- AuSnSb [Pmn21], on the lattice of NiSnSb: r2SCAN density of states within about 0.2 eV of the Fermi level 0.395 states/eV per atom, Drude plasma energy (mean over directions) 5.713 eV, resistivity times mean free path, ρλ (mean over directions) 13.01 10⁻¹⁶ Ω m²
- delafossite CuInO2 [R-3m], +1.2% shear strain between [0001] and [1-100]: SevenNet-0 (machine-learned potential) energy relative to the unstrained cell 0.074 meV/atom, shear stress 0.136 GPa
- B4P2BiSb [P-4m2, No. 115]: rev-vdW-DF2 (remark: without LO-TO splitting) highest zone-center phonon frequency 681 cm-1
- AgCuZn4 [P4/mmm, No. 123]: WC (remark: doubtful: it includes the strain energy of another functional's geometry) formation energy 0.11 eV/atom
- TiMo2NbC2 [Pm]: PBEsol formation energy -0.45 eV/atom
- CsNaCdS2 [I-4m2, No. 119]: LDA+U (remark: without LO-TO splitting) highest zone-center phonon frequency 301 cm-1
- Nb6PdRh [Pm-3]: TPSS calculated band gap 0.00 eV
- GaAl3P2Sb2 [P-4m2, No. 115]: SCAN (remark: doubtful: it includes the strain energy of another functional's geometry) formation energy -0.41 eV/atom
- Cs2SrSe2O8 [R-3m, No. 166]: PBEsol bulk modulus 33 GPa
- Ga2AlPSb2 [P3m1]: HSE06 (remark: without LO-TO splitting) highest zone-center phonon frequency 357 cm-1
- LaRhZnGe2 [I-4m2, No. 119]: PBEsol+DMFT largest lasting moment of a d shell in the paramagnet 0.056 μB, largest instantaneous moment of a d shell 1.147 μB, mass enhancement of the quasiparticles 1.049
- gallium(III) selenide (Ga2Se3) [Cmc21, No. 36]: r²SCAN+D3(BJ) volume 23.2 Å³/atom; vs observed: Ga2Se3 (Cc): volume 24.56 Å³/atom (diffraction)
- Hf3TiIn [Imm2], +1% uniaxial strain along [100]: HSE06 calculated band gap 0.00 eV
- AgCdIrH6 [F-43m]: PET-MAD-S 1.6 (machine-learned potential) shear modulus (Hill average) 20.28 GPa, Young's modulus (Hill average) 56.18 GPa, elastic constant C11 110.8 GPa, elastic constant C12 66.86 GPa, elastic constant C44 19.22 GPa, Poisson's ratio (Hill average) 0.385
- ScNbRu4 [F-43m, No. 216]: vdW-DF-cx volume 15.5 Å³/atom
- InSbSe3 [Cmc21, No. 36], under uniaxial strain of +3% in the [100] direction, other dimensions fixed: GW (G0W0 from HSE06) calculated band gap 0.67 eV; vs observed: unstrained InSbSe3 (α, orthorhombic): band gap 1.1 eV